1. InGaAl2N4 in Cm: PBEsol volume per atom 11.9 A^3/atom
2. Ga1 Ni1 Pd1 Ti1 in F4̄3m: OFR2 DOS near EF (about ±0.2 eV) 0.811 states/eV per atom, average electron speed at the Fermi level 2.941 10⁵ m/s
3. Ga3Al4P7 in R3m, on the lattice of Ga3Al4As7: HSE06 calculated energy band gap 2.22 eV
4. Li2 Se2 Sr1 in P3̄m1: PBEsol volume per atom 22.5 A^3/atom
5. Bi1 Br6 Li1 Na2 in R3: DD-PBE0 calculated energy band gap 5.34 eV
6. La1 Pd1 Te1 in P6̄m2: HSE06 calculated energy band gap 0.00 eV
7. Br2 Fr2 K2 O1 in I4/mmm: r2SCAN lowest zone-center optical phonon frequency (negative if imaginary) 27.83 cm^-1, ⟨ε∞⟩ 2.881, static refractive index n(0) averaged over directions 1.697
8. C5 Nb1 Si2 Ta2 in P3m1: PET-MAD-S 1.6 (machine-learned potential) (remark: without LO-TO splitting) highest-frequency Γ mode without LO–TO splitting 831 cm^-1
9. Cd1 In1 Rh2 in Fm3̄m: r2SCAN+SOC volume per atom 16.3 A^3/atom
10. InPO4 in F-43m: HSE06 electron effective mass 0.52 m0
11. ordered PbSe₀.₂Te₀.₈ in C2/m, +2% equibiaxial strain in (010): r2SCAN E_strain 6.746 meV/atom, mean in-plane stress (negative in compression) 1.555 GPa
12. B2 C1 Se1 in I4̄2d, at 5 GPa: r2SCAN (remark: doubtful) ⟨ε∞⟩ 8.211, static refractive index n(0) averaged over directions 2.865
13. Cu1 In1 Ni2 in Fm3̄m: HSE06 calculated energy band gap 0.00 eV
14. Ac1 Cs2 La1 Se4 in P2/m: SevenNet-l3i5 (machine-learned potential) bulk modulus K 27 GPa
15. Ba1 La2 Zn2 in Cmmm, keeping the BaCa₂Zn₂ lattice: r2SCAN+SOC DOS near EF (about ±0.2 eV) 1.533 states/eV per atom
16. Ca5 O1 Sb2 Te1 in P4/mmm: PBEsol bulk modulus K 49 GPa
17. ordered HfIn₀.₅Ga₀.₅ in P4/mmm: r2SCAN calculated energy band gap 0.00 eV
18. bismuthinite (bismuth sulfide), -0.75% equibiaxial strain in (100): GW (G₀W₀@r2SCAN) calculated lowest direct bandgap 1.889 eV [experiment: Bi2S3 (Pnma): smallest direct gap 1.7 eV (electrodeposited film)]
19. NaAgAl2S2Te2 in C2: PBEsol bulk modulus K 37 GPa
20. Rb2MgSnSe4 in I-4: HSE06 calculated energy band gap 2.81 eV
21. Ag2ZnSiO4 in Pc, +0.5% uniaxial strain along [001]: HSE12 volume per atom 13.1 A^3/atom [experiment: unstrained Ag2ZnSiO4 (Pc): volume 12.98 Å³/atom (diffraction)]
22. ordered K₀.₅Na₀.₅AgC₂N₂ in P2/m, at 4 GPa: PBE0 lowest zone-center optical phonon frequency (negative if imaginary) 32.69 cm^-1
23. Hg1 P1 Sb1 in Cm, uniaxial ε_[010] = +1.6%, ε⊥ = 0: r2SCAN+D3(BJ) avg. NN distance rNN 2.849 angstrom, d_min(Hg–first shell) 3.409 angstrom, d_max from Hg to its first coordination shell 3.766 angstrom
24. ordered Ge₀.₁₂₅Si₀.₈₇₅ in I4̄2m, +2% equibiaxial strain in (001): LDA (remark: doubtful: the gap is so narrow that the bands may be crossed or inverted) calculated lowest direct bandgap 0.264 eV
25. ordered Hf₀.₅Zr₀.₅N in P6₃/mmc: LDA+SOC DOS near EF (about ±0.2 eV) 0.116 states/eV per atom
26. Al1 H1 Sn1 Sr1 in P3m1: DSH calculated energy band gap 0.98 eV
27. Ba2 S1 Se3 Sn1 Sr1 in Pm: r2SCAN ⟨ε∞⟩ 6.156, static refractive index n(0) averaged over directions 2.481
28. Re1 S3 Te1 V1 in P3m1, keeping the MoReS₃Te lattice: rMS-RPBEl DOS near EF (about ±0.2 eV) 0.619 states/eV per atom, electron spin polarization in an energy window around EF -26.83 %, maximum local spin moment 0.843 Bohr magnetons
29. CaHfO3 in R3c: PBEsol0 volume per atom 12.7 A^3/atom
30. Cu4 Mg4 Sb1 Sn3 in P4̄3m: PET-OMAD-S (machine-learned potential) transverse acoustic velocity vT in polycrystalline form 2.515 km/s, Debye temperature from elastic wave velocities 310.3 K
31. Cr1 Hf2 N1 in P3̄m1: r2SCAN ΔEf -0.78 eV per atom
32. Ag1 S1 Se1 Y1 in Cmm2: PET-MAD-S 1.6 (machine-learned potential) ΔEf -1.52 eV per atom